Formula & Space group & System & lab value & Method & Remark & Result \\
\hline
HgAsSb & P3m1 & under biaxial strain of +1% in the (0001) plane & - & r2SCAN & - & energy relative to the unstrained cell 0.588 meV/atom; mean in-plane stress, positive in tension 0.427 GPa \\
CrFeIr2 & Pmmm & +3% biaxial strain in the (001) plane, other dimensions held & - & TM & doubtful & density of states within about 0.2 eV of the Fermi level 0.981 states/eV per atom; mean Fermi velocity 3.280 10⁵ m/s; spin polarisation near the Fermi level -25.91 %; largest spin moment on one atom 2.794 μB \\
C₁₂H₁₂N₂Te₂ & P1̄ & at a pressure of 1 GPa & C12H12N2Te2 (P-1) at ambient pressure: volume 11.63 Å³/atom (93 K, diffraction) & PET-OMAD-S+D3(BJ) (machine-learned potential) & - & volume 9.9 Å³ per atom \\
In₂Al₆As₇P & P3m1 & - & - & PBEsol & - & formation energy -0.36 eV per atom \\
calcium selenide & P6₃/mmc & - & CaSe (NaCl structure, Fm-3m): smallest direct gap 4.9 eV (2 K, at X) & HSE12s & - & calculated smallest direct gap 2.670 eV \\
C7H9N & Fdd2 & - & volume 9.48 Å³/atom (120 K, diffraction) & r²SCAN+D3(BJ) & - & volume 9.0 Å³ per atom \\
CsTlCu2Br4 & I222 & - & - & PBEsol & - & volume 33.3 Å³ per atom \\
CaNi₂Sb₂O₄Se₂ & I4/mmm & uniaxially strained by +2.4% along [110], zero transverse strain & - & rev-vdW-DF2 & - & density of states within about 0.4 eV of the Fermi level 0.497 states/eV per atom; energy relative to the unstrained cell 4.393 meV/atom; uniaxial stress, positive in tension 3.713 GPa \\